Calculated properties

Compound & Symmetry & System & Functional & Result & experiment \\
\hline
Ca$_{2}$Bi$_{2}$(PO$_{4}$)$_{3}$Cl & P1, #1 & - & HSE & computed least direct gap 3.96 eV & - \\
La$_{3}$RhS$_{6}$ & Pnnm, #58 & no spin & r²SCAN+rVV10 & volume 22.0 Å³/atom & - \\
Mn12As3NTe6 & Cm & - & r²SCAN+rVV10 & volume 22.8 Å³/atom & - \\
Sr2TiGeO6 & I41/amd & - & r²SCAN & formation energy -2.97 eV/atom & - \\
AgAlTe2 & Pmc21 & - & r²SCAN & computed band gap 1.23 eV & AgAlTe2 (I-42d): band gap = 2.27 eV (300 K, room-temperature measurement quoted from Tell et al.) \\
Ni$_{2}$In$_{2}$O$_{5}$ & P1, #1 & - & r²SCAN+U & formation energy -1.57 eV/atom & - \\
FeRhAl$_{2}$ & P$\bar{3}$m1, #164 & - & r²SCAN+DMFT at 600 K with a fixed double counting & magnetic ions' share of the states at the poorer edge of the gap by DMFT, taken as 0 if there is no gap or a wide band sets it 0.00 % & - \\
Sr3AuPO2 & P-3 & - & r²SCAN & volume 20.7 Å³/atom & - \\
Fe$_{2}$Si & P$\bar{3}$m1, #164 & - & r²SCAN & largest atomic moment 2.83 μB; magnetisation 0.00 T; size of the spin polarisation at Fermi level 0.00 %; lead of parallel spins over the best other order -27.2 meV per magnetic atom & - \\
Fe4Ni2Pt & P4/mmm & - & r²SCAN & volume 13.2 Å³/atom & - \\
NbFe2Rh3 & P4mm & - & r²SCAN & density 10.41 g/cm³; energy above competing phases 44 meV/atom; cohesive energy 5.69 eV/atom; states at Fermi level 0.65 per eV per atom & - \\
In$_{2}$WO$_{5}$ & P2$_{1}$/c, #14 & - & r²SCAN & formation energy -1.90 eV/atom & - \\
Fe$_{5}$In$_{3}$O$_{12}$ & P6$_{3}$/mmc, #194 & - & r²SCAN+U & computed band gap 2.01 eV & - \\
α-P$_{3}$N$_{5}$ & C2/c, #15 & - & the RPA on two polymorphs & correction by the RPA to the energy above the start 0.0 meV per atom; energy above the start by the RPA 0.0 meV per atom & - \\
Pd$_{3}$Al$_{2}$S$_{6}$ & Im$\bar{3}$m, #229 & - & HSE & computed least direct gap 0.96 eV & - \\
NaCo2S4 & P2/m & double counting: fixed, bands: pbesol, kelvin: 600 & PBEsol+DMFT at 600 K with a fixed double counting & magnetic ions' share of the states at the poorer edge of the gap by DMFT, taken as 0 if there is no gap or a wide band sets it 0.00 % & - \\